Simulation summary

## EuMg2Bi2 in P-3m1, +1.6% biaxial strain in the (0001) plane
DFT (PBEsol) results
volume: 30.6 Å³/atom
lab value: unstrained EuMg2Bi2 (P-3m1): volume 30.90 Å³/atom (173 K, diffraction)

## Mn₂Ir₂O₇ in Fd3̄m
PBE+U results
volume: 11.5 Å³/atom

## SnCd₂SeTe₂ in P3̄m1
r2SCAN meta-GGA results
volume: 27.6 Å³/atom

## B1 HfN
r2SCAN meta-GGA results
volume: 11.6 Å³/atom
lab value: volume 11.53 Å³/atom (diffraction)

## MnWC₂ in Amm2
PET-OMat-S (machine-learned potential) results
volume: 9.3 Å³/atom

## CuAl4 in R-3m
DFT-LDA results
volume: 14.6 Å³/atom

## LaSnRuTiO₆ in F4̄3m
DFT (PBE) results
volume: 12.4 Å³/atom

## Cd3S2Se in P3m1
PW91 results
volume: 27.3 Å³/atom